Relaxed structures from a DFT study of InGaZnO4 (R3m) with Tl on 25% of the Zn sites (3.1×10²¹ cm⁻³); crystal with Ga and Zn in separate layers, periodic array of neutral dopants, at the undoped r2SCAN lattice

They can include metastable forms, forms that only their symmetry keeps from distorting, and reference structures, such as a clean host or a free molecule. Many lattices were held, and may come from another functional.

A doped cell (Ga4In4TlZn3O16, net moment 0.1 μB), relaxed in r2SCAN on the undoped crystal's lattice:
{"group": "R3m", "cell": {"a": 6.621, "c": 25.765}, "sites": [["Ga", "3a", 0, 0, 0.5689], ["Ga", "9b", 0.168, 0.3359, 0.9002], ["In", "3a", 0, 0, 0.7825], ["In", "9b", 0.1688, 0.3376, 0.1214], ["O", "3a", 0, 0, 0.0865], ["O", "3a", 0, 0, 0.4929], ["O", "3a", 0, 0, 0.6453], ["O", "3a", 0, 0, 0.9051], ["O", "9b", 0.0032, 0.5016, 0.0772], ["O", "9b", 0.0098, 0.5049, 0.4928], ["O", "9b", 0.1685, 0.3369, 0.2325], ["O", "9b", 0.182, 0.364, 0.9753], ["Tl", "3a", 0, 0, 0.0026], ["Zn", "9b", 0.1678, 0.3355, 0.3352]]}
